PdV8 (I4/mmm, No. 139), at 3 GPa; SevenNet-l3i5 (machine-learned potential); mean atomic volume: 13.6 Å3/atom
AuSn (P6/mmm, No. 191); GGA-PBEsol; mean atomic volume: 23.6 Å3/atom; vs observed: AuSn (P63/mmc): volume = 22.35 Å³/atom (diffraction)
S3SeTe4Zr4 (P3m1, No. 156); BEEF-vdW; mean atomic volume: 29.6 Å3/atom
AuLaS2 (C2/m, No. 12); r²SCAN; mean atomic volume: 28.5 Å3/atom
Hf2MoIn (P4/mmm), at 4 GPa; HSE; mean atomic volume: 19.5 Å3/atom
CuGe2LaZn (I-4m2, No. 119); SevenNet-l3i5 (machine-learned potential); mean atomic volume: 19.2 Å3/atom
BeHg3S4 (I-42m, No. 121), -0.5% biaxial strain in the (001) plane; HISS; mean atomic volume: 21.9 Å3/atom
BeO (P42/mnm), +1% uniaxial strain along [001]; GGA-PBEsol; mean atomic volume: 7.1 Å3/atom; vs observed: unstrained BeO (P42/mnm): volume = 6.97 Å³/atom (diffraction)
zircon-type bismuth orthovanadate, +0.75% biaxial strain in the (001) plane; HSE; mean atomic volume: 14.4 Å3/atom; vs observed: unstrained BiVO4 (I41/amd): volume = 14.63 Å³/atom (diffraction)
Li2TeI3Br3 (Cm); MACE-MPA-0+D3(BJ) (machine-learned potential); mean atomic volume: 31.2 Å3/atom
AuPd2 (Immm, No. 71); DFT-LDA; mean atomic volume: 15.1 Å3/atom
Al2Ag2Se3S (Cm), at 2 GPa; r²SCAN; mean atomic volume: 20.0 Å3/atom
HgZn4Te5 (I-4m2), at 4 GPa; GGA-PBEsol; mean atomic volume: 27.2 Å3/atom
CSe2TaV (P3m1, No. 156), +1.5% biaxial strain in the (11-20) plane; HSE06+D3(BJ); mean atomic volume: 15.2 Å3/atom
lithium bismuthide (Li3Bi) (Immm, No. 71); PET-OMAD-S (machine-learned potential); mean atomic volume: 18.4 Å3/atom
NiAs-type PtBi (P63/mmc); r²SCAN; mean atomic volume: 23.2 Å3/atom; vs observed: volume = 22.13 Å³/atom (diffraction)